{"compound": "InGaAlP3", "space_group": "P6_3mc", "method": "GGA-PBEsol", "remark": "without LO-TO splitting", "highest phonon wavenumber at q = 0 (without LO–TO splitting) [cm⁻¹]": 445}
{"compound": "Sr2SbVO6", "space_group": "P4/mmm", "method": "PET-OMat-S (machine-learned potential)", "remark": "without LO-TO splitting", "highest phonon wavenumber at q = 0 (without LO–TO splitting) [cm⁻¹]": 681}
{"compound": "ordered Sn0.25Si0.25Ge0.5", "space_group": "I-42d", "system": "-1% biaxial strain in the (001) plane", "method": "GGA-PBEsol", "remark": "without LO-TO splitting", "highest phonon wavenumber at q = 0 (without LO–TO splitting) [cm⁻¹]": 397}
{"compound": "1T-PtSe2", "system": "-1.2% biaxial strain in the (0001) plane", "method": "vdW-DF-C09", "remark": "without LO-TO splitting", "highest phonon wavenumber at q = 0 (without LO–TO splitting) [cm⁻¹]": 223}
{"compound": "Y2CdS4 thiospinel", "system": "+3% biaxial strain in the (001) plane", "method": "r²SCAN", "remark": "without LO-TO splitting", "highest phonon wavenumber at q = 0 (without LO–TO splitting) [cm⁻¹]": 323}
{"compound": "Pb2ZrTiO6", "space_group": "I4mm", "method": "GGA-PBEsol", "remark": "without LO-TO splitting", "highest phonon wavenumber at q = 0 (without LO–TO splitting) [cm⁻¹]": 801}
{"compound": "Li3Pb", "space_group": "Fm-3m", "method": "GGA-PBE", "remark": "without LO-TO splitting", "highest phonon wavenumber at q = 0 (without LO–TO splitting) [cm⁻¹]": 330}
{"compound": "InS", "space_group": "P-6m2", "system": "on the lattice of InSe", "measured": "unstrained InS (Pnnm): highest zone-centre phonon 317.6 cm⁻¹ (single crystal, 300 K, Raman scattering)", "method": "r2SCAN+rVV10", "remark": "without LO-TO splitting", "highest phonon wavenumber at q = 0 (without LO–TO splitting) [cm⁻¹]": 267}